Simulation summary

When Ba6Cu4Sc3InO10S4 (Amm2) is calculated with r²SCAN, the V/N is 16.8 Å³ per atom.

When BiAlO4 (Cmmm) is calculated with HSE06, the computed energy gap is 1.53 eV.

We ran r²SCAN on Ba3Sr2O8F2 (C2/m, #12) and found that its V/N is 16.0 Å³ per atom.

We ran r²SCAN on Al6HgCaLi2Si6O24 (P-3, #147) and found that its magnetic moment per atom is 0.00 Bohr magnetons per atom.

When GaKSe2 (I-4m2, #119) is calculated with r2SCAN+rVV10, the shear modulus is 22 GPa and the tensile modulus is 55 GPa.

When LaInO3 (R3c) is calculated with r²SCAN, the volumetric mass density is 7.01 g/cc, the formation energy with respect to competing phases is 33 meV/atom and the cohesive energy per atom is 5.74 eV/atom.

When Be2MgTe3 (Cc, #9) is calculated with r2SCAN+rVV10, the shear modulus is 27 GPa and the tensile modulus is 69 GPa.

When Na3SbO4 (P2/c) is calculated with r²SCAN, the V/N is 12.1 Å³ per atom. In the lab, it shows a volume of 12.21 Å³/atom (diffraction).

We ran r2SCAN+D4 on Cu2BiSbSe2S2 (Pmn21, #31) and found that its magnetic moment per atom is 0.00 Bohr magnetons per atom.

We ran HSE06+D3 on Bi4Ni2MgY3 (R3m, #160) and found that its V/N is 23.9 Å³ per atom.

When Co4LaK2Ge4 (I4/mmm, #139) is calculated with r2SCAN+rVV10, the computed energy gap is 0.00 eV.

When the Nb3TiS6(210) surface (Pmma, #51) is calculated with r2SCAN+rVV10, the surface energy σ is 1.30 J/m².

When a neutral zinc vacancy defect in ZnLa2O2Te2 (P42/nmc, #137) is calculated with r²SCAN, the net moment change per monovacancy (ΔM_vac) is 0.00 μB.

When AuGaO2 (P63/mmc) is calculated with r2SCANh, the computed energy gap is 0.99 eV.

When TlDySe2 (R-3m) is calculated with HSE06+D3, the volumetric mass density is 7.96 g/cc and the formation energy with respect to competing phases is -38 meV/atom. Experiment gives it a density of 7.44 g/cm³ (α-NaFeO2 type, X-ray).

When CsCuF4 (Cmc21) is calculated with r2SCAN+rVV10, the V/N is 19.1 Å³ per atom.